First-principles data

At the r2SCAN meta-GGA level, CoNi3Cu (space group R3m, No. 160) shows an absorption cross section per particle volume (C_abs/V) for a small sphere immersed in water, 400 to 700 nm of 15 μm²/μm³ and an absorption cross section per particle volume (C_abs/V) for a small sphere immersed in water, 700 to 1350 nm of 3.6 μm²/μm³.

At the r²SCAN+rVV10 level, Sr3TeS2 (space group Immm, No. 71) shows an electric field gradient (EFG) Vzz at tellurium nuclei of 4.58 ×10²¹ V/m², an EFG asymmetry (Te) of 0.04, an electric field gradient (EFG) Vzz at sulfur nuclei of 0.91 ×10²¹ V/m², an EFG asymmetry (S) of 0.66, a S quadrupolar coupling constant CQ (absolute value) of 1.52 MHz and a highest S NQR frequency of 0.813 MHz.

According to r²SCAN+SOC, C14H18N2S6 (space group P-1) has a spin splitting ΔEVB of 0.00 meV, an α (VB spin splitting) of 0.00 eV Å, a spin splitting ΔCB of 0.00 meV and a spin-splitting coefficient α for conduction electrons of 0.00 eV Å.

According to r²SCAN+U, TiV15O24 (space group P1, No. 1) has an electron density-of-states effective mass of 6.2 m_0, a conduction band effective density of states Nc at 300 K of 3.9e+20 cm^-3, a gap to the next-higher conduction band in the same spin channel of 0.06 eV, an energy separation to the opposite-spin conduction band minimum of 0.28 eV, an effective mass of holes of 2.9 m_0 and a DOS effective mass m*_DOS (holes) of 3.7 m_0.

At the r2SCAN meta-GGA level, Fr3AuSi4 (space group Pmmn, No. 59) shows a calculated band gap of 1.0 eV.

According to r2SCAN meta-GGA, BaCu3As2 (space group C2/m, No. 12) has a CIELAB lightness of 68, a CIELAB a* of -2, a CIE b* of -2 and a CIE 1976 a,b chroma of 2.

At the r²SCAN+rVV10 level, o'-phosphorus pentoxide (space group Pnma, No. 62) shows a bulk/shear modulus ratio of 1.12, a speed of sound (longitudinal) of 6.01 km s⁻¹, a transverse sound velocity of 3.83 km s⁻¹, an average sound velocity of 4.21 km s⁻¹, a Debye temperature of 559 K and a κ_min of 1.5 W m-1 K-1. In the lab, P2O5 (amorphous) shows a longitudinal speed of sound of 3936 m/s, or 3.936 km/s and a Debye temperature of 307 K (from elastic constants).

According to r²SCAN+U shifted to the HSE06 gap, FeAl(BO3)2 (space group R-3, No. 148) has a no(589 nm) of 1.94 and a refractive index at 589 nm for light polarized along c of 1.87.

At the r2SCAN meta-GGA level, Y2ScCu4Ge2Si2 (space group Immm, No. 71) shows a dNN(Cu–Si) of 2.45 angstrom, a dNN(Cu–Ge) of 2.49 angstrom, a dNN(Sc–Ge) of 2.82 angstrom and a dNN(Y–Cu) of 2.93 angstrom.

At the r2SCAN meta-GGA level, RbSF5 (space group Pnma, No. 62) shows a stiffness coefficient c11 of 17.6 GPa, a stiffness coefficient c12 of 12.8 GPa, a stiffness coefficient c13 of 11.0 GPa, a stiffness coefficient c22 of 20.8 GPa, a stiffness coefficient c23 of 11.1 GPa and a stiffness coefficient c33 of 38.1 GPa.

According to r2SCAN meta-GGA, Sr2InGe (space group P21/m, No. 11) has a ⟨ε2^inter⟩ (800–2500 nm) of 8.7.

According to r²SCAN+rVV10, BaSrRhP (space group Amm2, No. 38) has a dNN(Rh–P) of 2.42 angstrom, a dNN(Sr–P) of 2.98 angstrom and a dNN(Ba–Rh) of 2.99 angstrom.

According to r2SCAN meta-GGA, EuHg5 (space group Cmmm, No. 65) has a NN Hg–Hg separation of 3.19 angstrom and a dNN(Eu–Hg) of 3.31 angstrom.

According to r2SCAN meta-GGA, Pd9AgAl2 (space group P4/mmm) has a palladium 4d density of states at the Fermi energy per eV per palladium atom of 0.86, a silver 4d density of states at the Fermi energy per eV per silver atom of 0.15 and an aluminum 3p density of states at the Fermi energy per eV per aluminum atom of 0.14.

According to r2SCAN meta-GGA, Y6Au2Se3S (space group C2/m, No. 12) has an unscreened Drude plasma energy of 2.74 eV, a smallest principal value of unscreened ħω_p of 2.18 eV, a lowest plasmon frequency of 12.46 eV, a −Re(ε)/Im(ε) at a wavelength of 633 nm of 0.14, a solar-weighted absorptance of an optically thick sample of 54 % and a VLT (10 nm film) of 48 %.

According to r2SCAN meta-GGA, CaSc3Ga4 (space group P4/mmm, No. 123) has an interband ε2 at 3 eV of 15 and an interband ε2 at 5 eV of 8.2.

At the r2SCAN meta-GGA level, Ba5PN5 (space group C2/m, No. 12) shows a ρλ figure of merit along the worst transport axis of 618 ×10⁻¹⁶ Ω m² and a degree of transport spin polarisation of 92 %.

According to r²SCAN+rVV10, CeBiNSe2 (space group P4/nmm, No. 129) has a V/N of 24 Å^3/atom.

According to r2SCAN meta-GGA, Ba4SrH10 (space group R-3m, No. 166) has a 5p-projected electron count per Ba site in the occupied bands of 6.0, an occupied Ba 5p band center relative to the valence band maximum of -12.34 eV, a 1s-projected electron count per H site in the occupied bands of 1.6 and an occupied H 1s band center relative to the valence band maximum of -1.65 eV.

According to r²SCAN+U+rVV10, NaCuPuCl6 (space group P-31c, No. 163) has a dNN(Cu–Cl) of 2.53 angstrom, a dNN(Pu–Cl) of 2.62 angstrom and a dNN(Na–Cl) of 2.76 angstrom.

According to HSE06 hybrid DFT, V(CN2)F (space group Cmcm) has a calculated band gap of 2.8 eV.

According to r²SCAN+rVV10, C8H6O4 (space group P21/c, No. 14) has a ⟨q_Bader⟩(C) of 0.49 e, a ⟨q_Bader⟩(H) of 0.10 e and a ⟨q_Bader⟩(O) of -1.12 e.

According to r2SCAN meta-GGA, Hf2Cu3Ga (space group Fmmm, No. 69) has a NN Cu–Cu separation of 2.42 angstrom, a dNN(Cu–Ga) of 2.43 angstrom, a dNN(Hf–Cu) of 2.84 angstrom and a dNN(Hf–Ga) of 2.87 angstrom.

According to r²SCAN+U+rVV10, RbTlCoI4 (space group P21/m, No. 11) has a dNN(Co–I) of 2.59 angstrom, a dNN(Tl–I) of 3.52 angstrom and a dNN(Rb–I) of 3.56 angstrom.

According to r²SCAN+SOC, PbSbS2Cl (space group P21/m, No. 11) has a spin splitting ΔEVB of 0.00 meV, an α (VB spin splitting) of 0.00 eV Å, a spin splitting ΔCB of 0.00 meV and a spin-splitting coefficient α for conduction electrons of 0.00 eV Å.

According to r2SCAN meta-GGA, Li2AuTl (space group F-43m, No. 216) has a V/N of 18 Å^3/atom. In experiments on it, the volume is 17.56 Å³/atom (diffraction).

According to r2SCAN meta-GGA, SmRhBi (space group Pnma) (remark: 4f levels left out) has a calculated Eg^SOC of 0.00 eV.

At the r2SCAN meta-GGA level, Ti3Ni4 (space group R-3) shows a stiffness coefficient c15 of 14.9 GPa.

According to r2SCAN meta-GGA, Hf4C3As (space group P63/mmc, No. 194) has an interband ε2 at 0.5 eV of 13, an interband ε2 at 0.75 eV of 15, an interband ε2 at 1 eV of 19, an interband ε2 at 1.25 eV of 26, an interband ε2 at 1.5 eV of 31 and an interband ε2 at 2 eV of 11.

According to r2SCAN meta-GGA, ScAgSb2 (space group P4/nmm, No. 129) has a ⟨ε2^inter⟩ (800–2500 nm) of 24.

According to r2SCAN meta-GGA, CsClF4 (space group I4/mcm, No. 140) has a valence-band hole effective mass within the ab plane of 22 m_0 and a c-axis hole effective mass of 8.0 m_0.

According to r2SCAN meta-GGA, GaZr5S8 (space group C2/m, No. 12) has an unscreened Drude plasma energy of 1.84 eV, a smallest principal value of unscreened ħω_p of 1.15 eV, a lowest plasmon frequency of 19.49 eV, a solar-weighted absorptance of an optically thick sample of 61 %, a VLT (10 nm film) of 65 % and a hyperbolic window width of 0.00 eV.